Simulation summary

LDA gives Y2GaSn2As (Amm2) a density of states within about 0.2 eV of the Fermi energy of 0.427 states/eV per atom.
GGA-PBEsol gives Sn4CuAu3 (#51) an enthalpy of formation of -0.16 eV per atom.
PET-OMat-S (machine-learned potential) gives InAlLi2I6 (#225) an enthalpy of formation of -0.65 eV per atom.
GGA-PBE gives AlGa2In2Sb5 (#160) (+1.5% biaxial strain parallel to (0001)) a perpendicular strain ε⊥ along the (0001) normal of -0.795 %.
PBE+D3(BJ) gives In5P2As2Sb (#160) a computed E_gap of 0.00 eV.
As measured, CaZn2N2 (P-3m1) has a band gap of 1.9 eV (crystalline CaZn2N2, powder, 300 K, optical absorption). GW (G0W0 from PBE) gives CaZn2N2 (P-3m1) a computed E_gap of 1.02 eV.
GGA-PBEsol gives NbTaK2O6 (#6) (-0.75% biaxial strain parallel to (001)) an a-axis lattice constant of 3.974 Å, a lattice parameter b of 3.946 Å, a length of lattice vector c of 8.066 Å, a mass density of 5.883 g/cc, a ⟨dNN⟩ of 2.093 Å and a minimum first-shell coordination distance d_min of K of 2.741 Å.
MACE-MPA-0+D3(BJ) (machine-learned potential) predicts that HgZnS2 (Cm) (-3% uniaxial strain along [010]) has an atomic volume of 22.3 Å^3/atom.